DFT results

Within RPBE, Sn2GeAs2 (space group R-3m) (compare: mixture) is found to have a volume calculated with the RPBE functional of 25.32 Å3/atom and a ΔE_f (RPBE) of 0.070 eV per atom.

Within r2SCAN, the (131) surface of Tb6IrSe5 (space group C2/m) is found to have a γ_surf of 0.75 J/m^2.

Within r2SCAN, Si5As2 (space group C2/m) (temperature: 300) is found to have a maximum directional lattice thermal conductivity at 300 K from the Boltzmann transport equation with r2SCAN of 56.02 W/m-K, a directionally averaged lattice thermal conductivity κ_l at 300 K for a monoisotopic composition (Peierls–Boltzmann equation, r2SCAN) of 32.57 W/m-K, a fractional four-phonon contribution to the inverse lifetime of heat-carrying phonons at 300 K from Boltzmann transport theory at the r2SCAN level of 6.0 %, a r2SCAN BTE mean free path Λ_50 at 50% thermal conductivity accumulation at 300 K of 248.8 nm, a lattice contribution to the thermal conductivity along a at 300 K (Boltzmann transport, r2SCAN functional) of 22.38 W/m-K and a BTE-calculated b-direction phonon thermal conductivity κ_ph at 300 K in r2SCAN of 56.02 W/m-K.

Within Boltzmann equation in PET-MAD, on a structure that the potential relaxed and DFT didn't, rhombohedral InBr3 (space group R-3m) (temperature: 300) is found to have a coherence fraction κ_C/κ_L at 300 K (MLIP, BTE) of 15.82 %, a 4-phonon scattering normalised by total scattering for heat-transporting modes at 300 K (phonon Boltzmann equation, MLFF) of 13.4 %, a phonon MFP at 50% of cumulative κ_L at 300 K from the Boltzmann transport equation with an MLIP of 28.5 nm, a lattice thermal conductivity along the a axis at 300 K from the Boltzmann transport equation with a machine learning interatomic potential of 0.55 W/m-K, a b-axis lattice thermal conductivity at 300 K (machine-learned interatomic potential, phonon BTE) of 0.55 W/m-K and a lattice thermal conductivity κ_L in the c direction at 300 K from the phonon BTE with a machine learning interatomic potential of 1.34 W/m-K.

tetragonal W3Si2 (space group I4/mmm) was studied in r2SCAN, where its formation energy from the elements equals -0.15 eV per atom.

Within r2SCAN, cubic Sc4CN3 (space group Pm-3m) is found to have a net spin moment of 0.00 Bohr magnetons per atom.

orthorhombic RbLuZnF6 (space group Pnma) was studied in PBE0, of the electrons alone, at long wavelengths, where its RI equals 1.437 and its Δn equals 0.006.

Within r2SCAN, GaAlSiO4 (space group Pna21) is found to have a net spin moment of 0.00 Bohr magnetons per atom.

Within DD-RSH-CAM with spin-orbit coupling, In4SeS3 (space group Pm) is found to have a calculated band gap of 1.77 eV.

orthorhombic AuZn2 (space group Pnma) (wavelength: 633, thickness: 10) was studied in r2SCAN, for the best-conducting or the mean polarisation (remark: above a zero of ε1 at 7.31 eV that is too damped to count), where its lowest plasmon energy for the most conductive or the average polarisation equals 12.34 eV.

hexagonal Ni3GaAlGe (space group P-6m2) was studied in PBEsol, where its compression modulus equals 153 GPa.

monoclinic VWO4 (space group C2/m) was studied in r2SCAN+DMFT at 600 K with no U on the anions, paramagnetic, at long wavelengths, where its long-wavelength refractive index from DMFT equals 2.59.

tetragonal BaSi2 (space group I41/amd) was studied in r2SCAN+rVV10, where its volume per atom equals 25.5 Å3/atom. When BaSi2 (P-3m1) is measured, the volume is 25.20 Å³/atom (diffraction).

Lu4B6O15 (space group R3) was studied in r2SCAN, where its ε_s equals 7.3.

Within r2SCAN+D4, CdCN2 (space group P63/mmc) is found to have a formation energy from the elements of -0.04 eV per atom.

monoclinic TiO2 (space group C2/m) was studied in r2SCAN, where its rigidity modulus equals 41 GPa and its Young's modulus E equals 109 GPa. Experiment gives TiO2 (rutile, P42/mnm) a shear modulus of 110 GPa (298 K). Experiment gives TiO2 (tetragonal) a Young's modulus of 287 GPa (polycrystal, 293 K).